DFT results

formula; symmetry; system; theory; remark; result; observed
MgHgZn2Te4; P3m1, #156; neutral mercury-on-magnesium antisite (Hg_Mg), relative to the pure elements, supercell of 32 atoms; HSE06; doubtful: it includes the strain energy of another functional's geometry; E_f 1.5 eV; -
W8Mo(110) surface; I4/mmm, #139; 13.4 Å thick film; HSE06; -; calculated band gap 0.0 eV; -
MnPd2O6; P-31m; -; rVV10; -; K0 76 GPa; -
Nb2In5; -; film with its surfaces parallel to the (100) planes, ca. 10 Å thick; LDA; -; D(E) averaged from about 0.2 eV below to about 0.2 eV above EF 0.832 states/eV per atom; -
TaCo5(100) surface; Cmmm, #65; 3.6 Å thick film; LDA; doubtful: it includes the strain energy of another functional's geometry; surface formation energy 3.6 J m-2; -
Ta3Pd7Au2; I4/mmm, #139; -; BEEF-vdW; -; D(E) averaged from about 0.4 eV below to about 0.4 eV above EF 0.501 states/eV per atom; -
Bi2O2Se(001) surface; C2/c, #15; 8.6 Å thick film; GW (G0W0@PBEsol); -; calculated band gap 3.0 eV; -
hexagonal TbH3O3; P63/m; -; r2SCAN; -; magnetic moment 0.9 μB/atom; net moment = 1.29 μB/atom (along c, by magnetisation measurements, on a single crystal)
PtNb2Te6; C2/m, #12; -; r2SCAN; doubtful: it includes the strain energy of another functional's geometry; ΔEf -0.5 eV per atom; -
Cu3GaAl2Se6; C2, #5; arsenic-on-selenium substitution (As_Se) (site 4 of 6), site fraction 1/12; r2SCAN; -; substitution energy 1.3 eV; -
NaPSe3(010) surface; C2/m, #12; 15.3 Å thick film; optB88-vdW; doubtful: it includes the strain energy of another functional's geometry; surface formation energy 0.3 J m-2; -
delafossite CuAlO2; R-3m, #166; lead-on-copper substitution (Pb_Cu), doped with 6.25% lead; PBEsol; -; "total spin magnetic moment of the cell 1 Bohr magnetons; maximum local spin moment 0.070 Bohr magnetons"; -
IrCu2(0001) surface; P-3m1, #164; 12.6 Å thick film; r2SCAN; -; surface formation energy 1.9 J m-2; -
Cu3AsS4; Pmn2_1, #31; titanium-on-arsenic substitution (Ti_As), site fraction 1/4; r2SCAN; -; substitution energy -3.7 eV; -
Y2Se2Te; Immm, #71; -; r2SCAN; doubtful; direction-averaged hole mass mh (harmonic mean) 0.347 m0; -
Ba6NO3F2; C2/m; (010) surface, 17.6 Å film; HSE06; -; electron work function 2.4 eV; -